Simulation summary

Zn2PCl in P3m1, -0.75% biaxial strain in the (0001) plane by PBE+D3(BJ) -> volume 21.8 Å3/atom
Ba2ZrTiO6 in P4/mmm, tetragonal, uniaxial [001] strain of +1.6% by MACE-MPA-0 (machine-learned potential) -> volume 14.4 Å3/atom
SnSi3O8 in P2/m, monoclinic, P2/m-type ordering by rigid-ion Morse (force field) -> volume 9.2 Å3/atom
CsCl-type CsAu in Pm-3m by DFT (PBEsol) -> volume 36.3 Å3/atom [expt.: volume = 38.71 Å³/atom (diffraction)]
Y2Si2O7 in P21/m, monoclinic by SevenNet-0 (machine-learned potential) -> volume 13.3 Å3/atom [expt.: volume = 12.79 Å³/atom (diffraction)]
NaMo6Se8 in R-3, rhombohedral by GFN1-xTB (tight binding) -> volume 20.2 Å3/atom [expt.: volume = 20.66 Å³/atom (300 K, diffraction)]
rhombohedral Sb in R-3m, rhombohedral, P = 3 GPa by DFT (PBE) -> volume 30.0 Å3/atom [expt.: Sb (R-3m) at ambient pressure: volume = 30.14 Å³/atom (diffraction)]
ZrAg3B2 in P6/mmm, hexagonal by DFT (PBE) -> volume 14.7 Å3/atom
LiPtAuGa in F-43m, cubic by PET-OMAD-S (machine-learned potential) -> volume 14.9 Å3/atom
L12 PdCu3 by DFT (PBEsol) -> volume 12.2 Å3/atom [expt.: volume = 12.56 Å³/atom (diffraction)]
BaSrF2Cl2 in R-3m, rhombohedral by PET-MAD-S 1.6 (machine-learned potential) -> volume 25.6 Å3/atom
Fe in Fm-3m by DFT (PBEsol) (remark: doubtful) -> volume 9.9 Å3/atom [expt.: volume = 11.58 Å³/atom (diffraction)]
Ag5PS4I2 in Amm2, orthorhombic by PET-OMat-S (machine-learned potential) -> volume 24.9 Å3/atom
cubic LaAlO3 in Pm-3m, cubic, P = 6 GPa by r²SCAN+D3(BJ) -> volume 10.5 Å3/atom [expt.: LaAlO3 (Pm-3m) at ambient pressure: volume = 11.08 Å³/atom (diffraction)]
HfTiN2 in P-6m2 by PET-MAD-S 1.6 (machine-learned potential) -> volume 10.5 Å3/atom
CaMgS2 in P4/mmm, tetragonal by r2SCAN meta-GGA -> volume 20.6 Å3/atom
cubic CaZrO3 in Pm-3m, cubic, P = 2.5 GPa by DFT (PBEsol) -> volume 13.6 Å3/atom [expt.: CaZrO3 (Pm-3m) at ambient pressure: volume = 12.99 Å³/atom (diffraction)]
Mo2Cr2CN3 in P3m1, trigonal, +0.5% biaxial strain parallel to (10-10) by DFT (PBE) (remark: doubtful) -> volume 9.3 Å3/atom
SnSi4C5 in R3m, +1.2% biaxial strain in the (11-20) plane by GFN1-xTB (tight binding) -> volume 11.9 Å3/atom
HfSSe in P2/m, monoclinic, +2.25% biaxial strain parallel to (100) by PET-OMat-S+D3(BJ) (machine-learned potential) -> volume 23.8 Å3/atom
erniggliite (Tl2As2SnS6), uniaxial [0001] strain of +0.5% by DFT (PBE) -> volume 27.1 Å3/atom [expt.: unstrained Tl2As2SnS6 (P-3): volume = 25.17 Å³/atom (diffraction)]
Ca2AgSn in Amm2, orthorhombic, uniaxial [001] strain of -0.8% by PET-OMAD-S (machine-learned potential) -> volume 27.0 Å3/atom
ZrNbN2 in P-3m1, trigonal by DFT (PBEsol) -> volume 11.4 Å3/atom
WMo2 in P-3m1, +1.2% uniaxial strain along [0001] by PET-OMAD-S (machine-learned potential) -> volume 15.5 Å3/atom
InGaAlP3 in Cm, monoclinic, -1.6% biaxial strain parallel to (100) by GFN1-xTB (tight binding) -> volume 22.6 Å3/atom
Mo2SSe2Te in Cm, monoclinic, uniaxial [001] strain of +1.2% by PBE+D3(BJ) -> volume 20.3 Å3/atom
ThPd2Si2 in I4/mmm, tetragonal by SevenNet-l3i5 (machine-learned potential) -> volume 18.1 Å3/atom
IrNiGeSi in Pmn21, orthorhombic by PET-OMat-S (machine-learned potential) -> volume 14.3 Å3/atom
CaBi2SnO6 in R-3, rhombohedral, -1.5% biaxial strain parallel to (0001) by DFT (PBE) -> volume 15.2 Å3/atom
InGaAlAs3 in P3m1, trigonal, uniaxial [11-20] strain of -0.75% by PBE+D3(BJ) -> volume 24.7 Å3/atom
LiAlO2 in P3m1 by MACE-MPA-0 (machine-learned potential) -> volume 10.3 Å3/atom [expt.: LiAlO2 (P41212): volume = 10.52 Å³/atom (diffraction)]
Al3B5As8 in Pm, monoclinic, P = 3 GPa by PBE+D3(BJ) -> volume 15.6 Å3/atom